compound; space group; system; measured; method; remark; ionization energy [eV]
w-BN; No. 186; (101̄0) surface, thickness t = 13.3 Å; -; RPBE; -; 6.37
SnGeO₄; No. 65; (100) surface, thickness t = 13.1 Å; -; PBE0@PBE; -; 9.72
alpha-quartz SiO₂; No. 154; (0001) surface, thickness t = 7.3 Å; SiO2 (amorphous): ionisation energy 9.4 eV; PBE; -; 8.45
Cd₂SeTe; No. 156; (112̄0) surface, thickness t = 8.9 Å; -; PBE0@PBE; -; 6.44
Cd₂SiO₄; No. 55; (010) surface, thickness t = 9.7 Å; -; r²SCAN; -; 5.36
CuSi₂P₃; No. 156; (112̄0) surface, thickness t = 3.8 Å; -; PBE; -; 5.35
CdMnTe2; R3m; (11-20) surface, 9.2 Å film; -; vdW-DF2; not the ground state; 4.82
CuPt-ordered In₂SbAs; -; (112̄0) surface, thickness t = 8.9 Å; -; WC; -; 4.67
Zn2SeTe; Pmn21; (100) surface, 6.2 Å film; -; PBEsol; -; 5.66
monoclinic GaAlO3; C2/m; (100) surface, 11.7 Å film; -; HSE06@PBE; -; 8.16
In₂TeSe; No. 186; isolated sheet, 2 ML; -; rev-vdW-DF2; doubtful; 5.29
Ge3Si; P63mc; (10-10) surface, 13.7 Å film, hydrogen-capped; -; PBEsol; -; 4.34
Hf2Zr3S10; -; sheet; -; LDA; -; 6.60
CuInSe₂; No. 31; (100) surface, thickness t = 8.3 Å; CuInSe2 (I-42d): ionisation energy 5.65 eV (single crystal, (011) face, photoelectron spectroscopy); PBE+D3; -; 4.71
Mg₂SnO₄; No. 55; (100) surface, thickness t = 7.8 Å; -; PBE; -; 6.54
Sb₄S₃Se₃; No. 10; isolated sheet, 3 ML; -; PBE+D3(BJ); -; 5.22